Calculations on orthorhombic SnTl<sub>2</sub>I<sub>4</sub> in Cmmm, No. 65 with r2SCAN+rVV10 yield an average volume per atom of 45.9 Å^3/atom.

In the lab, In3Au7 (P-3) shows a volume of 18.32 Å³/atom (diffraction). With DFT (r2SCAN), we obtain for trigonal In<sub>3</sub>Au<sub>7</sub> in P-3c1, No. 165 an average volume per atom of 19.2 Å^3/atom.

Calculations on monoclinic Ga<sub>2</sub>AuSc<sub>8</sub> in C2/m, No. 12 with DFT (r2SCAN) yield an average volume per atom of 22.0 Å^3/atom.

Measurements on NiErGe2 (Immm) find a volume of 17.06 Å³/atom (293 K, diffraction). With DFT (r2SCAN), we obtain for orthorhombic NiErGe<sub>2</sub> in Cmcm, No. 63 an average volume per atom of 17.2 Å^3/atom.

Calculations on RbIn2NpBr6 in R3 with r2SCAN+rVV10 yield an average volume per atom of 37.8 Å^3/atom.

Calculations on tetragonal ZnNi<sub>2</sub>MnN in P4/mmm, No. 123 with DFT (r2SCAN) yield an average volume per atom of 11.0 Å^3/atom.

As measured, Al2Se3 (Cc) has a volume of 24.63 Å³/atom (diffraction). With DFT (r2SCAN), we obtain for orthorhombic Al<sub>2</sub>Se<sub>3</sub> in Pnma, No. 62 an average volume per atom of 24.2 Å^3/atom.

Calculations on Ca5Ga6 in Cmmm with DFT (r2SCAN) yield an average volume per atom of 25.3 Å^3/atom.